[MACE-MPA-0 (machine-learned potential)] SnGeTe2 (space group R-3m): volume per atom = 29.8 Å^3/atom
[DFT (PBEsol)] hexagonal ordered Sn1.5Ge1.5N4 (space group P-6, #174), +2% uniaxial strain along [1-100], other dimensions held (remark: doubtful): harmonic average of the effective mass of holes over crystal directions = 1.639 m_0
[PET-OMAD-S (machine-learned potential)] rhombohedral SrAg4AsSb (space group R3m, #160): lowest zone-center optical phonon frequency (negative if imaginary) = 50.26 cm-1
[SCAN] tetragonal Sr2SbVO6 (space group P4/mmm, #123): calculated band-gap energy = 0.00 eV
[DFT (PBEsol)] trigonal Sc2GaN3 (space group P-3m1, #164), -0.8% uniaxial strain along [11-20] (remark: without LO-TO splitting): highest Γ-point phonon frequency = 651 cm-1
[SevenNet-0 (machine-learned potential)] boron antimonide, two-dimensional (2D) nanosheet, -1% biaxial strain in its plane: E_strain = 5.576 meV/atom, average in-plane stress σ2D (+ tensile, − compressive) = -1.432 N/m
[DFT (PBE)] rhombohedral Cs2LiLuCl6 (space group R-3m, #166), +2.4% uniaxial strain along [11-20], other dimensions held: calculated Eg^dir = 5.190 eV
[DFT (PBEsol)] CoPt3Si4 (space group Pm), +1% biaxial strain in the (001) plane: volume per atom = 14.1 Å^3/atom
[SevenNet-0 (machine-learned potential)] WVSi2 (space group Pmc21): isotropic shear modulus μ (Hill approximation) = 45.75 GPa, VRH Young's modulus = 127.2 GPa, Poisson's ratio (Hill) = 0.391, longitudinal sound velocity vl (polycrystalline) = 5.397 km s⁻¹, transverse acoustic velocity vT in polycrystalline form = 2.285 km s⁻¹, elastic-constant Debye temperature TD = 320.8 K
[MS2] BiSbS3, two-dimensional (2D) nanosheet: calculated Eg^dir = 1.055 eV
[DFT (PBE)] tetragonal LaB2C2 (space group P4/mbm, #127), +1% biaxial strain in the (001) plane: calculated band-gap energy = 0.00 eV
[DFT-LDA] trigonal Al2NP (space group P3m1, #156), at 10 GPa: a = 3.346 Å, lattice constant c = 5.628 Å, density = 3.010 g/cm³, average nearest-neighbor distance = 1.973 Å, shortest bond length from P to its first coordination sphere = 2.193 Å, d_max from P to its first coordination shell = 2.287 Å
[PBE+D3(BJ)] Sn3MoS8 (space group P-6m2): calculated band-gap energy = 0.00 eV
[MACE-MPA-0 (machine-learned potential)] rhombohedral Ti2Fe4InAs (space group R-3m, #166): bulk elastic modulus = 155 GPa
[PBE0@PBE] tetragonal ordered Ge0.5Si0.5O2 (space group I-4, #82): calculated band-gap energy = 7.31 eV
[DFT (PBEsol)] orthorhombic W2MoO9 (space group Cmmm, #65), +2% biaxial strain in the (010) plane: calculated band-gap energy = 0.16 eV
[MACE-MPA-0 (machine-learned potential)] rhombohedral Mg2Zn (space group R32, #155): formation energy = 0.00 eV/atom
[DFT (PBEsol)] NbBGe2 (space group R3m), at 20 GPa: density of electronic states g(E) within roughly 0.2 eV on either side of the Fermi level = 0.315 states/eV per atom, mean carrier speed at the Fermi energy = 6.687 10⁵ m/s
[PET-OMat-S (machine-learned potential)] rhombohedral Ta4OsFe2Ir (space group R-3m, #166): bulk elastic modulus = 231 GPa
[DFT (PBE)] monoclinic InAl5P6 (space group Cm, #8): calculated Eg^dir = 1.896 eV
[DFT (PBEsol)] tetragonal RuCoAl2 (space group P4/mmm, #123): c13 = 143.6 GPa, c33 = 340.4 GPa, c44 = 134.8 GPa, Poisson's ratio (Hill) = 0.258, longitudinal sound velocity vl (polycrystalline) = 7.065 km s⁻¹, transverse acoustic velocity vT in polycrystalline form = 4.037 km s⁻¹
[DFT (PBE)] NiAs-type NiTe (space group P63/mmc): density of electronic states g(E) within roughly 0.4 eV on either side of the Fermi level = 0.627 states/eV per atom
[PET-OMAD-S (machine-learned potential)] Pt3PdGeSi3 (space group Pm), +1.5% biaxial strain in the (010) plane: volume per atom = 15.2 Å^3/atom
[DFT (r2SCAN)] zinc-blende Si0.5Ge0.5 (remark: without LO-TO splitting): highest Γ-point phonon frequency = 417 cm-1; vs experiment: Si0.5Ge0.5 (diamond-type random alloy, Fd-3m): highest zone-centre phonon = 490 cm⁻¹ (film, 300 K, Raman scattering)
[r²SCAN+D3(BJ)] hexagonal phosphorus(V) fluoride (space group P63/mmc, #194), +6.75% shear strain between [1-100] and [0001] (remark: doubtful): harmonic average of the effective mass of holes over crystal directions = 8.430 m_0
[DFT (PBEsol)] orthorhombic AlAsS4 (space group Cmmm, #65): density of electronic states g(E) within roughly 0.2 eV on either side of the Fermi level = 0.490 states/eV per atom
[DFT (PBEsol)] AgCu7O4 (space group C2/m), +1.5% biaxial strain in the (001) plane: harmonic average of the effective mass of holes over crystal directions = 0.713 m_0, E_strain = 0.736 meV/atom, mean biaxial stress (tension positive) = 0.635 GPa
[HSE03] TiPtSe4, two-dimensional (2D) nanosheet, on the lattice of SnPtSe4: calculated Eg^dir = 1.146 eV
[PET-OMAD-S (machine-learned potential)] InAlAsSb (space group R3m), -2.4% biaxial strain in the (0001) plane: lowest zone-center optical phonon frequency (negative if imaginary) = 41.19 cm-1
[DFT-LDA] rhodplumsite (Rh3Pb2S2): density of electronic states g(E) within roughly 0.2 eV on either side of the Fermi level = 0.503 states/eV per atom
[EDIP (force field)] hexagonal diamond elemental silicon (space group P63/mmc, #194), +3% biaxial strain in the (0001) plane: lowest zone-center optical phonon frequency (negative if imaginary) = 178.8 cm-1
[MACE-MPA-0 (machine-learned potential)] monoclinic YSc2InN4 (space group P2/m, #10): volume per atom = 12.6 Å^3/atom